α-Si3N4 [P31c] by MACE-MPA-0 (machine-learned potential) => Voigt–Reuss–Hill shear modulus 134.2 GPa, Young's modulus (Voigt–Reuss–Hill average) 335.3 GPa, C<sub>11</sub> 405.3 GPa, C<sub>12</sub> 135.1 GPa, C<sub>13</sub> 120.6 GPa, C<sub>33</sub> 442.7 GPa [lab value: Young's modulus 310 GPa (α, ceramic); Si3N4 (P63/m): shear modulus 121 GPa (ceramic, hot-pressed NC-132, with sintering additive, uncorroded)]
Al<sub>2</sub>AsSb [P-4m2, No. 115] by MACE-MPA-0 (machine-learned potential) => Voigt–Reuss–Hill shear modulus 28.29 GPa, Young's modulus (Voigt–Reuss–Hill average) 73.39 GPa, C<sub>11</sub> 102.1 GPa, C<sub>12</sub> 27.53 GPa, C<sub>13</sub> 48.91 GPa, C<sub>33</sub> 88.26 GPa
HfZrSnS6 [P3m1] by PET-OMat-S+D3(BJ) (machine-learned potential) => Voigt–Reuss–Hill shear modulus 26.88 GPa, Young's modulus (Voigt–Reuss–Hill average) 66.29 GPa, C<sub>11</sub> 137.5 GPa, C<sub>12</sub> 34.75 GPa, C<sub>13</sub> 10.76 GPa, C<sub>33</sub> 45.72 GPa
FeCo2Pt4 [R-3m] by PET-OMat-S (machine-learned potential) => Voigt–Reuss–Hill shear modulus 87.72 GPa, Young's modulus (Voigt–Reuss–Hill average) 229.3 GPa, C<sub>11</sub> 349.6 GPa, C<sub>12</sub> 140.5 GPa, C<sub>13</sub> 117.4 GPa, C<sub>33</sub> 333.6 GPa
Li2AgTl [Fm-3m], on the lattice of Li2AgSn by PET-OMat-S (machine-learned potential) => Voigt–Reuss–Hill shear modulus 15.64 GPa, Young's modulus (Voigt–Reuss–Hill average) 41.71 GPa, C<sub>11</sub> 49.01 GPa, C<sub>12</sub> 38.18 GPa, C<sub>44</sub> 30.68 GPa, ν<sub>VRH</sub> 0.334
CGe<sub>3</sub> [P3m1, No. 156] by PET-OMat-S (machine-learned potential) => Voigt–Reuss–Hill shear modulus 41.87 GPa, Young's modulus (Voigt–Reuss–Hill average) 107.2 GPa, C<sub>11</sub> 123.7 GPa, C<sub>12</sub> 49.52 GPa, C<sub>13</sub> 55.92 GPa, C<sub>33</sub> 173.9 GPa
Al<sub>4</sub>AsP<sub>2</sub>Sb [Cm, No. 8] by PET-OMAD-S (machine-learned potential) => Voigt–Reuss–Hill shear modulus 35.90 GPa, Young's modulus (Voigt–Reuss–Hill average) 91.82 GPa, ν<sub>VRH</sub> 0.279, calculated Vickers hardness (empirical relation) 5.420 GPa, longitudinal wave speed c<sub>L</sub> in a polycrystal 5.943 km/s, transverse wave speed c<sub>T</sub> in a polycrystalline solid 3.290 km/s
KLaO<sub>6</sub>Sn<sub>2</sub> [P4/mmm, No. 123] by DFT-PBE => Voigt–Reuss–Hill shear modulus 82.54 GPa, Young's modulus (Voigt–Reuss–Hill average) 207.4 GPa, C<sub>11</sub> 263.1 GPa, C<sub>12</sub> 71.46 GPa, C<sub>13</sub> 84.04 GPa
AsBiO<sub>4</sub>Y<sub>4</sub> [C2/m, No. 12] by MACE-MPA-0 (machine-learned potential) => Voigt–Reuss–Hill shear modulus 28.15 GPa, Young's modulus (Voigt–Reuss–Hill average) 76.02 GPa, ν<sub>VRH</sub> 0.350, longitudinal wave speed c<sub>L</sub> in a polycrystal 4.522 km/s, transverse wave speed c<sub>T</sub> in a polycrystalline solid 2.170 km/s, Debye temperature (elastic) 269.7 K
delafossite AgInO2 [R-3m] by DFT-PBEsol => Voigt–Reuss–Hill shear modulus 31.65 GPa, Young's modulus (Voigt–Reuss–Hill average) 87.49 GPa, C<sub>11</sub> 170.5 GPa, C<sub>12</sub> 73.06 GPa, C<sub>13</sub> 90.65 GPa
K2PtC2 [P-3m1] by SevenNet-0 (machine-learned potential) => Voigt–Reuss–Hill shear modulus 13.82 GPa, Young's modulus (Voigt–Reuss–Hill average) 36.09 GPa, C<sub>11</sub> 32.56 GPa, C<sub>12</sub> 14.74 GPa, C<sub>13</sub> 7.40 GPa, C<sub>33</sub> 229.5 GPa
Ga<sub>3</sub>In<sub>2</sub>P<sub>5</sub> [R3m, No. 160] by GFN1-xTB (tight binding) => Voigt–Reuss–Hill shear modulus 32.90 GPa, Young's modulus (Voigt–Reuss–Hill average) 85.45 GPa, C<sub>11</sub> 116.5 GPa, C<sub>12</sub> 46.96 GPa, C<sub>13</sub> 42.92 GPa, C<sub>33</sub> 139.2 GPa
Ni<sub>2</sub>Sc<sub>2</sub>SnTe [R3m, No. 160] by DFT-PBEsol => Voigt–Reuss–Hill shear modulus 66.07 GPa, Young's modulus (Voigt–Reuss–Hill average) 164.3 GPa, C<sub>11</sub> 194.4 GPa, C<sub>12</sub> 63.63 GPa, C<sub>13</sub> 63.32 GPa
Al<sub>4</sub>MgO<sub>8</sub>Zn [F-43m, No. 216] by DFT-PBE => Voigt–Reuss–Hill shear modulus 99.66 GPa, Young's modulus (Voigt–Reuss–Hill average) 253.6 GPa, C<sub>11</sub> 266.2 GPa, C<sub>12</sub> 145.2 GPa, C<sub>44</sub> 139.2 GPa
Cs<sub>2</sub>HgSe [Fm-3m, No. 225] by DFT-r2SCAN => Voigt–Reuss–Hill shear modulus 8.03 GPa, Young's modulus (Voigt–Reuss–Hill average) 20.57 GPa, C<sub>11</sub> 21.90 GPa, C<sub>12</sub> 12.55 GPa, C<sub>44</sub> 11.53 GPa
GaAs (gallium monoarsenide) [R-3m, No. 166], using the GaP cell parameters by DFT-PBEsol => Voigt–Reuss–Hill shear modulus 43.62 GPa, Young's modulus (Voigt–Reuss–Hill average) 116.1 GPa, C<sub>11</sub> 179.1 GPa, C<sub>12</sub> 85.35 GPa, C<sub>13</sub> 72.04 GPa, C<sub>33</sub> 209.9 GPa [lab value: unstrained GaAs (F-43m): shear modulus 46.6 GPa; unstrained GaAs (zincblende, F-43m): Young's modulus 120 GPa]
Ir<sub>2</sub>O<sub>8</sub>RuTa [Cmm2, No. 35] by PET-OMat-S (machine-learned potential) => Voigt–Reuss–Hill shear modulus 91.48 GPa, Young's modulus (Voigt–Reuss–Hill average) 243.9 GPa, ν<sub>VRH</sub> 0.333, longitudinal wave speed c<sub>L</sub> in a polycrystal 6.113 km/s, transverse wave speed c<sub>T</sub> in a polycrystalline solid 3.059 km/s, Debye temperature (elastic) 456.0 K
Be<sub>12</sub>Hf [I4/mmm, No. 139] by PET-OMat-S (machine-learned potential) => Voigt–Reuss–Hill shear modulus 130.2 GPa, Young's modulus (Voigt–Reuss–Hill average) 287.7 GPa, C<sub>11</sub> 350.0 GPa, C<sub>12</sub> -11.98 GPa, C<sub>13</sub> 40.73 GPa, C<sub>33</sub> 254.5 GPa
GaInSb<sub>2</sub> [F-43m, No. 216] by PET-OMAD-S (machine-learned potential) => Voigt–Reuss–Hill shear modulus 22.38 GPa, Young's modulus (Voigt–Reuss–Hill average) 57.30 GPa, highest Gamma-point phonon wavenumber of the calculated cell 196.6 cm⁻¹, relative energy E<sub>rel</sub> (reference: P-4m2 ordering) 6.096 meV/atom, ν<sub>VRH</sub> 0.280, calculated Vickers hardness (empirical relation) 3.379 GPa
Mo<sub>3</sub>Nb<sub>2</sub> [I4/mmm, No. 139] by PET-MAD-S 1.6 (machine-learned potential) => Voigt–Reuss–Hill shear modulus 64.86 GPa, Young's modulus (Voigt–Reuss–Hill average) 170.2 GPa, C<sub>11</sub> 272.1 GPa, C<sub>12</sub> 93.76 GPa, C<sub>13</sub> 90.64 GPa, C<sub>33</sub> 265.6 GPa
zinc-blende aluminum monophosphide [F-43m, No. 216] by SevenNet-l3i5 (machine-learned potential) => Voigt–Reuss–Hill shear modulus 41.53 GPa, Young's modulus (Voigt–Reuss–Hill average) 107.3 GPa, C<sub>11</sub> 120.3 GPa, C<sub>12</sub> 68.93 GPa, C<sub>44</sub> 57.26 GPa, ν<sub>VRH</sub> 0.292
Li2NbSbO6 [R-3] by SevenNet-l3i5 (machine-learned potential) => Voigt–Reuss–Hill shear modulus 87.09 GPa, Young's modulus (Voigt–Reuss–Hill average) 217.2 GPa, C<sub>11</sub> 255.4 GPa, C<sub>12</sub> 66.81 GPa, C<sub>13</sub> 101.7 GPa, C<sub>33</sub> 235.9 GPa
Ag<sub>2</sub>PdSn [P3m1, No. 156] by PET-OMat-S (machine-learned potential) => Voigt–Reuss–Hill shear modulus 15.08 GPa, Young's modulus (Voigt–Reuss–Hill average) 42.48 GPa, C<sub>11</sub> 84.05 GPa, C<sub>12</sub> 64.71 GPa, C<sub>13</sub> 72.55 GPa, C<sub>33</sub> 128.7 GPa
AsGa<sub>7</sub>N<sub>6</sub> [R3m, No. 160] by GFN1-xTB (tight binding) => Voigt–Reuss–Hill shear modulus 40.29 GPa, Young's modulus (Voigt–Reuss–Hill average) 104.5 GPa, C<sub>11</sub> 148.0 GPa, C<sub>12</sub> 55.75 GPa, C<sub>13</sub> 49.83 GPa, C<sub>33</sub> 165.6 GPa